Formula; Symmetry; System; Theory; Result; lab value
NaCu4S4; P-3m1; -; PET-OMat-S (machine-learned potential); mean atomic volume 17 Å³ per atom; -
Hf2AlC; P63/mmc; on the lattice of Ta2AlC; PET-MAD-S 1.6 (machine-learned potential); incompressibility 217 GPa; -
intermetallic PdAu4Ag3; I4/mmm, No. 139; under biaxial strain of +2.4% in the (001) plane, other dimensions fixed; hybrid DFT (HSE06); "density of electronic states g(E) within roughly 0.2 eV on either side of the Fermi level 0.280 states/eV per atom; total energy per atom referenced to zero strain 14.29 meV atom⁻¹; average of the two in-plane principal stresses (tension taken as positive) 5.268 GPa"; -
bismuth niobium oxide BiNbO4; Cmc2_1, No. 36; -2% uniaxial strain parallel to [100]; PET-OMat-S (machine-learned potential); mean atomic volume 15 Å³ per atom; unstrained BiNbO4 (P-1): volume = 13.55 Å³/atom (diffraction)